Calculations on a (11-20)-oriented surface of merenskyite (PdTe2) (film thickness 10.1 Å) with PBE yield a density of states within about 0.2 eV of the Fermi level of 0.491 states/eV per atom.

Calculations on a free-standing 2D crystal of InSbSTe2 [R3m] (3-layer) with PBE+D3 yield a calculated smallest direct gap of 0.626 eV.

Calculations on NbWS4 [C2/m] with PBE+D3(BJ) (remark: doubtful) yield a density of states within about 0.4 eV of the Fermi level of 0.427 states/eV per atom.

Calculations on the (111) surface of PbF2 [Fm-3m] (10.4 Å film) with HSE06@PBE yield a calculated smallest direct gap of 5.736 eV. When bulk PbF2 (Fm-3m) is measured, the band gap is 5.84 eV (298 K, reflectance).